DFT results

PdPtSe4 (space group #14), -3% biaxial strain parallel to (010) | PBEsol | mean atomic volume 21 Å^3/atom
BaMgSe2 (space group #166) | PBE | compression modulus 45 GPa
AlGaInP3 (space group #8) | PBEsol | hole conductivity effective mass (directional harmonic mean) 0.243 m0
Al2AsB4N5 (space group #156), constrained to the Al2B4N5P lattice | PBE+D3(BJ) | avg. NN distance rNN 1.675 Å | mean bond length between the As site and its 6 nearest neighbours 2.566 Å
GeO4Ti (space group #4) | LDA (remark: doubtful) | mean atomic volume 16 Å^3/atom
NiCu7 (space group Fm-3m), +2% biaxial strain in the (001) plane | WC | mean atomic volume 11 Å^3/atom
AlSb (space group F-43m) | GW (G0W0 from PBE) | calculated electronic band gap 1.8 eV; vs experiment: band gap = 1.6 eV (sphalerite, 298 K)
I2LaN2Pd3 (space group #9) | PBE | calculated electronic band gap 0.0 eV
CoMnNbTl (space group #216) | r²SCAN (remark: not the ground state) | DOS(EF) 0.925 states/eV per atom | mean carrier speed at the Fermi energy 2.147 10⁵ m/s | near-EF spin polarization -67.93 % | largest local spin magnetic moment μ_spin 3.339 Bohr magnetons
galena (lead sulfide) | PET-OMAD-S (machine-learned potential) (remark: without LO-TO splitting) | highest phonon wavenumber at q = 0 (without LO–TO splitting) 71 cm⁻¹; vs experiment: highest zone-centre phonon = 65 cm⁻¹ (at 300 K)
Al2O6SrZr (space group #123), at 2 gigapascals | HSE06@PBE | calculated electronic band gap 3.6 eV
AsCuLuNi (space group #141) | PBE | magnetic moment per atom 0.0 μ_B/atom
SnGeSi4P8 (space group Pm) | PBE | crystal density 2.926 g/cc | avg. NN distance rNN 2.288 Å | unit-cell parameter a 9.713 Å | unit-cell parameter b 3.695 Å | c 9.980 Å | angle between the a and c axes of the conventional cell 119.1 degrees
NiCrO4 (space group Cmcm), +1% uniaxial strain along [100], other dimensions held | CHGNet 0.3.0 (machine-learned potential) | energy difference ΔE with respect to the unstrained lattice 0.430 meV per atom | uniaxial stress (tension positive) 1.147 GPa
Co2Au3In3 (space group P3m1), +1.5% uniaxial strain along [0001] | LDA | mean atomic volume 19 Å^3/atom
S5TaV (space group #107), at 4 gigapascals | r²SCAN | unit-cell parameter a 6.274 Å | c 10.40 Å | crystal density 3.181 g/cc | avg. NN distance rNN 2.180 Å | mean bond length between the S site and its 2 nearest neighbours 2.241 Å
As2BGa (space group #115) | r²SCAN | min. optical phonon freq. at Γ (imag. as negative) 124.0 cm⁻¹
ScSb3Se3Te3 (space group Cm) | PBE | calculated minimum vertical band gap 0.887 eV
CdI2-type hafnium diselenide, (0001) in-plane biaxial strain of +1.5%, no out-of-plane cell relaxation | PBE+D3(BJ) | min. optical phonon freq. at Γ (imag. as negative) 99.06 cm⁻¹
ordered MnSe0.75Te0.25 (space group #25) | optB88-vdW+U | calculated minimum vertical band gap 1.220 eV
Mo3S5TaTe3 (space group #6) | PBE+D3(BJ) | mean atomic volume 20 Å^3/atom
Al3Rh (space group #187), constrained to the CoAl3 lattice | PBEsol | avg. NN distance rNN 2.562 Å | mean bond length between the Rh site and its 6 nearest neighbours 2.503 Å
Sn4C3Ge (space group Amm2) | PBEsol | N(E) within ~0.2 eV of EF 0.110 states/eV per atom
ordered Hg0.5Mg0.5S (space group #156) | PBE | min. optical phonon freq. at Γ (imag. as negative) 48.45 cm⁻¹